At the r2SCAN+D3(BJ) level, Zn<sub>2</sub>PI (#156) shows a calculated E<sub>g</sub>^dir of 1.252 eV.
According to PBE+D3(BJ), Ga3B3N5Sb (P3m1) has a cell volume per atom of 10.5 Å^3/atom.
At the GW (G₀W₀@LDA) level, cubic cadmium telluride (-4.5% uniaxial strain along [111]) (remark: doubtful: a single step from semilocal orbitals may not be sound here) shows a calculated energy gap of 0.79 eV. In the lab, unstrained CdTe (zinc blende, F-43m) shows a band gap of 1.5 eV (300 K, photoreflectance).
At the DFT (PBEsol) level, ZrO<sub>2</sub> (zirconia) (#137) (+2.4% uniaxial strain along [001]) shows a frequency of the lowest Γ-point optical mode (negative values denote imaginary frequencies) of 97.15 1/cm.